Task: estimate the DFT (PBEsol) result for orthorhombic copper dialuminide (Amm2, orthorhombic) (at 1.5 GPa).
Answer: volume per atom 16.0 A^3/atom
As measured, CuAl2 (I4/mcm) at ambient pressure has a volume of 14.96 Å³/atom (diffraction).

Task: estimate the SevenNet-0 (machine-learned potential) result for NiAgCo2 (P4mm).
Answer: bulk modulus K 131 GPa

Task: estimate the PBE+D3 result for rhombohedral BiSb7Te12 (R3m, rhombohedral) (+2% biaxial strain in (0001), no Poisson relaxation).
Answer: energy difference ΔE with respect to the unstrained lattice 7.709 meV/atom and average in-plane normal stress (+ tensile, − compressive) 1.784 GPa

Q: What does HSE06@PBE give for rhombohedral Li2BiNbO6 (R3, rhombohedral) (+1.5% strain applied along the [0001] axis)?
A: The computed direct band gap is 3.204 eV.

Q: What does DFT (PBE) give for delafossite copper indium oxide (-2% strain applied along the [0001] axis) (remark: without LO-TO splitting)?
A: The maximum zone-center phonon frequency (no LO-TO splitting) is 647 cm^-1.
In experiments on unstrained CuInO2 (3-layer polytype, R-3m), the highest zone-centre phonon is 678 cm⁻¹ (powder, Raman).

Task: estimate the LAK result for monoclinic chromous fluoride (P21/c, monoclinic).
Answer: total magnetic moment per atom 1.33 μ_B/atom

Task: estimate the DFT (PBEsol) result for rhombohedral NaLiNb2O6 (R3, rhombohedral) (+3.6% biaxial strain in (0001), no Poisson relaxation).
Answer: energy difference ΔE with respect to the unstrained lattice 17.58 meV/atom and average in-plane normal stress (+ tensile, − compressive) 6.519 GPa

Q: What does DFT (PBE) give for orthorhombic KV6Au4 (Fddd, orthorhombic)?
A: The volume per atom is 18.8 A^3/atom.

Q: What does optB88-vdW give for rhombohedral ordered GaP0.25As0.75 (R3m, rhombohedral) (remark: doubtful: it includes the strain energy of another functional's geometry)?
A: The enthalpy of formation is -0.35 eV/atom.

Task: estimate the DFT (r2SCAN) result for tetragonal ordered Si0.5Ge0.25Sn0.25 (P-4m2, tetragonal) (+0.5% biaxial strain parallel to (110)).
Answer: energy difference ΔE with respect to the unstrained lattice 0.459 meV/atom and average in-plane normal stress (+ tensile, − compressive) 0.664 GPa

Task: estimate the PBE+D3 result for rhombohedral Ga6AlSb7 (R3m, rhombohedral).
Answer: computed E_gap 0.00 eV

Q: What does DFT (PBE) give for tetragonal Fe5Pt3Ni2 (P4/mmm, tetragonal) (-0.75% strain applied along the [100] axis)?
A: The electronic density of states near the Fermi level (within about 0.2 eV) is 0.658 states/eV per atom, the spin polarisation of the electronic states near the Fermi level is -48.46 % and the maximum atom-resolved spin moment is 2.885 μ_B.

Task: estimate the DFT (PBE) result for orthorhombic FePtPdNi (Pmmm, orthorhombic) (+2.4% biaxial strain parallel to (010)).
Answer: total magnetic moment per atom 1.17 μ_B/atom

Task: estimate the PET-OMat-S (machine-learned potential) result for trigonal B2NP (P3m1, trigonal).
Answer: modulus of rigidity (Hill average) 179.6 GPa, aggregate Young's modulus Y (VRH) 419.3 GPa, single-crystal elastic constant C11 426.5 GPa, single-crystal elastic constant C12 76.83 GPa, single-crystal elastic constant C13 75.83 GPa and single-crystal elastic constant C33 602.1 GPa

Q: What does PET-OMat-S (machine-learned potential) give for trigonal Ga2AlP3 (P3m1, trigonal)?
A: The modulus of rigidity (Hill average) is 48.86 GPa, the aggregate Young's modulus Y (VRH) is 121.1 GPa, the single-crystal elastic constant C11 is 150.7 GPa, the single-crystal elastic constant C12 is 45.55 GPa, the single-crystal elastic constant C13 is 35.72 GPa and the single-crystal elastic constant C33 is 160.8 GPa.

Q: What does DFT (PBEsol) give for monoclinic Fe2Pt2PdNi (Cm, monoclinic) (+2.4% strain applied along the [100] axis)?
A: The total magnetic moment per atom is 1.24 μ_B/atom.